{"compound": "rhombohedral Mg3ZnSi2O8", "space_group": "R-3m", "method": "SevenNet-l3i5 (machine-learned potential)", "bulk elastic modulus [GPa]": 165}
{"compound": "trigonal RhAuSn2", "space_group": "P-3m1", "method": "PBEsol", "bulk elastic modulus [GPa]": 123}
{"compound": "monoclinic Sn5GeSi4C2", "space_group": "Cm", "method": "PET-OMAD-S (machine-learned potential)", "bulk elastic modulus [GPa]": 74}
{"compound": "MgLa2GeO6", "space_group": "C2/m", "method": "PBEsol", "bulk elastic modulus [GPa]": 160}
{"compound": "calcite-type CdCO3", "method": "r2SCAN", "bulk elastic modulus [GPa]": 107, "experiment": "bulk modulus 98 GPa (powder, 295 K, X-ray P-V data to 7.3 GPa)"}
{"compound": "tetragonal MgAgP", "space_group": "P4/nmm", "method": "PBEsol", "bulk elastic modulus [GPa]": 88}
{"compound": "cubic Cs2KIrBr6", "space_group": "Fm-3m", "method": "rev-vdW-DF2", "bulk elastic modulus [GPa]": 19}
{"compound": "tetragonal Pt4SeS3", "space_group": "I-42m", "method": "PET-OMAD-S (machine-learned potential)", "bulk elastic modulus [GPa]": 120}